Task: estimate the DFT-r2SCAN result for InGa4Al2N7 (indium gallium aluminum nitride) (No. 160).
Answer: cell volume per atom 11.7 Å³ per atom

Task: estimate the DFT-PBEsol result for GaAlZnPtSc4 (No. 160).
Answer: cell volume per atom 18.1 Å³ per atom

Q: What does DFT-PBEsol give for CaMn2Sb2 (calcium manganese antimonide) (No. 164) (remark: not the ground state)?
A: The cell volume per atom is 22.9 Å³ per atom.

Task: estimate the DFT-PBEsol result for CrNi2Ga intermetallic (No. 123).
Answer: cell volume per atom 11.8 Å³ per atom

Task: estimate the DFT-r2SCAN result for Zn2SSe (Cmc21).
Answer: cell volume per atom 21.1 Å³ per atom

Q: What does DFT-PBEsol give for Nb4TiC3 (niobium titanium carbide) (No. 194)?
A: The cell volume per atom is 12.9 Å³ per atom.

Q: What does DFT-r2SCAN give for La (No. 176) (remark: doubtful: this method may have relaxed the cell to another structure than the given one)?
A: The cell volume per atom is 37.3 Å³ per atom.
When La (Fm-3m) is measured, the volume is 37.13 Å³/atom (diffraction).

Task: estimate the DFT-r2SCAN result for Cu2SrSiS4 (No. 121).
Answer: cell volume per atom 19.7 Å³ per atom

Q: What does rev-vdW-DF2 give for SnGe5N8 (No. 216)?
A: The cell volume per atom is 10.9 Å³ per atom.

Q: What does MACE-MPA-0 (machine-learned potential) give for Co5PbGe (cobalt lead germanide) (No. 123)?
A: The cell volume per atom is 13.8 Å³ per atom.

Task: estimate the OFR2 result for SrAg6As2 (strontium silver arsenide) (No. 123).
Answer: cell volume per atom 19.4 Å³ per atom

Q: What does r²SCAN+SOC give for HfTiZr4Si4 (hafnium titanium zirconium silicide) (No. 83)?
A: The cell volume per atom is 18.1 Å³ per atom.

Q: What does PET-MAD-S 1.6 (machine-learned potential) give for CuSbTe2 (No. 38)?
A: The cell volume per atom is 25.4 Å³ per atom.

Q: What does SevenNet-l3i5 (machine-learned potential) give for SbTeO (No. 139)?
A: The cell volume per atom is 22.1 Å³ per atom.

Q: What does r²SCAN+D3(BJ) give for UO2H2 (No. 166)?
A: The cell volume per atom is 14.8 Å³ per atom.

Task: estimate the DFT-r2SCAN result for Mg4Pt3In (P4/mmm).
Answer: cell volume per atom 16.8 Å³ per atom